Simulation summary

| Crystal | Space group | System | Method | Remark | Result | experiment |
|---|---|---|---|---|---|---|
| Sr2HfZrO6 | I4/m | - | PBE0 | - | calculated E_g 6.23 eV | - |
| BaMgHfZrO6 | Pmmm | - | DFT-PBE | doubtful | directionally averaged hole effective mass (harmonic mean) 1.418 mₑ | - |
| Ge3As4 | P63/m, #176 | - | DFT-PBE | - | atomic volume 27.8 Å³/atom | - |
| BaSrTi2O6 | P4/mmm | -1.5% uniaxial strain along [001] | rigid-ion Morse (force field) | - | atomic volume 12.4 Å³/atom | - |
| RuB4 | Pnnm, #58 | - | PET-OMAD-S (machine-learned potential) | - | atomic volume 8.1 Å³/atom | - |
| SnTiPbBaO6 | F-43m, #216 | ε_[001] = +1.2%, uniaxial | DFT (LDA) | - | calculated direct band gap 3.103 eV | - |
| PtCoGeSi | Pm, #6 | under biaxial strain of +0.75% in the (001) plane | DFT-PBE | - | cell length a 5.407 angstrom; b lattice parameter 3.555 angstrom; lattice parameter c 6.017 angstrom; calculated density 10.19 g/cm3; average distance from each atom to its closest neighbor 2.388 angstrom; shortest Ge–X distance (X in the first shell) 2.387 angstrom | - |
| Cs2O | R-3m, #166 | -3% biaxial (0001) strain at constant perpendicular cell length | HSE06@PBE | - | calculated E_g 1.98 eV | unstrained Cs2O (R-3m): band gap 2.0 eV |
| HfZr2CN2 | Imm2 | +5.4% shear strain between [010] and [100] | DFT-PBEsol | - | average distance from each atom to its closest neighbor 2.275 angstrom; shortest Hf–X distance (X in the first shell) 2.258 angstrom; longest Hf–neighbour distance in the first coordination sphere 2.284 angstrom | - |
| Mn3Pr4Ge16 | P4/mmm, #123 | - | DFT-PBE | - | cell length a 6.166 angstrom; lattice parameter c 11.72 angstrom | - |
| ZrHf3Se8 | P2/m, #10 | - | PET-MAD-S 1.6+D3(BJ) (machine-learned potential) | - | total-energy difference E − E(ordered C2/m) 0.147 meV per atom | - |
| Si3CGe2 | P3m1, #156 | - | GFN1-xTB (tight binding) | - | atomic volume 18.9 Å³/atom | - |
| Ni3Pd3CoMn | P-4m2, #115 | under biaxial strain of -0.5% in the (001) plane | DFT-PBEsol | - | cell length a 3.636 angstrom; lattice parameter c 7.468 angstrom; calculated density 10.25 g/cm3; average distance from each atom to its closest neighbor 2.571 angstrom; shortest Ni–X distance (X in the first shell) 2.571 angstrom; longest Ni–neighbour distance in the first coordination sphere 2.622 angstrom | - |
| AlV2C MAX phase | P63/mmc, #194 | at p = 3 GPa | DFT-PBEsol | - | atomic volume 11.5 Å³/atom | - |
| SnTh | Pm-3m, #221 | - | DFT-r2SCAN | - | density of states within about 0.2 eV of the Fermi energy 1.621 states/eV per atom; mean Fermi speed 3.643 10⁵ m/s | - |
| Mg2BaP2 | P-3m1, #164 | under biaxial strain of +0.75% in the (0001) plane | WC | - | calculated direct band gap 1.705 eV | - |
| cubic TiSrO3 | - | +2.4% strain along [111], no Poisson relaxation | PBE0 | - | calculated E_g 3.97 eV | unstrained TiSrO3 (cubic perovskite, Pm-3m): band gap 3.3 eV (indirect, approximate) |
| AuLiO | I4/mmm, #139 | - | PBE+D3 | - | calculated direct band gap 1.514 eV | - |
| CrSb2 | Pnnm | - | DFT (LDA) | not the ground state | density of states within about 0.2 eV of the Fermi energy 0.585 states/eV per atom; spin polarization P close to the Fermi level -91.37 %; maximum atom-resolved spin moment 2.133 μ_B | ordered moment 1.94 μB (for Cr, by neutron diffraction) |
| cubic LaAlO3 | Pm-3m | +1.5% biaxial strain in the (110) plane | GW (G0W0 from PBEsol) | - | calculated direct band gap 4.869 eV | unstrained LaAlO3 (perovskite, R-3c): band gap 5.6 eV |
| CuZnO2 | Cm | at 12 GPa | PBE+D4 | - | density of states within about 0.2 eV of the Fermi energy 0.693 states/eV per atom | - |
| V2GeO | Cmmm, #65 | - | SCAN | doubtful: it includes the strain energy of another functional's geometry | formation energy from the elements -0.88 eV/atom | - |
| Ge2CO2 | I-4m2 | -0.5% biaxial strain in the (001) plane | PBE+D3(BJ) | without LO-TO splitting | highest Γ-point phonon frequency 782 cm-1 | - |
| cubic BiAgCs2Br6 | - | under biaxial strain of -0.8% in the (001) plane | PET-MAD-S 1.6 (machine-learned potential) | - | atomic volume 36.1 Å³/atom | - |